Computed values

Within r2SCAN, anatase (TiO2) is found to have a volume of 11 Å3/atom. In experiments on it, the volume is 11.37 Å³/atom (298 K, diffraction).

Within MACE-MPA-0 (machine-learned potential), GeSi5N8 in I-4 (at 4 GPa) is found to have a volume of 10 Å3/atom.

γ-ZrH in P4_2/mmc was studied in PBEsol, where its volume equals 13 Å3/atom. Experimentally, it has a volume of 13.01 Å³/atom (diffraction).

Within MACE-MPA-0 (machine-learned potential), TiNi in P4/nmm is found to have a volume of 14 Å3/atom. In the lab, TiNi (P21/m) shows a volume of 13.64 Å³/atom (diffraction).

Within MACE-MPA-0+D3(BJ) (machine-learned potential), In2GaAlO6 in Cm (-3% uniaxial strain along [010]) is found to have a volume of 12 Å3/atom.

Within Vashishta (force field), alpha-quartz SiO2 in P3_221 (+1% biaxial strain in the (0001) plane) is found to have a volume of 13 Å3/atom. In experiments on unstrained SiO2 (P3221), the volume is 12.54 Å³/atom (diffraction).

ordered Ta0.5Nb0.5P in Imm2 (-0.5% uniaxial strain along [010]) was studied in PBE, where its volume equals 16 Å3/atom.

CoPt3GeSi3 in Pm was studied in PET-OMat-S (machine-learned potential), where its volume equals 15 Å3/atom.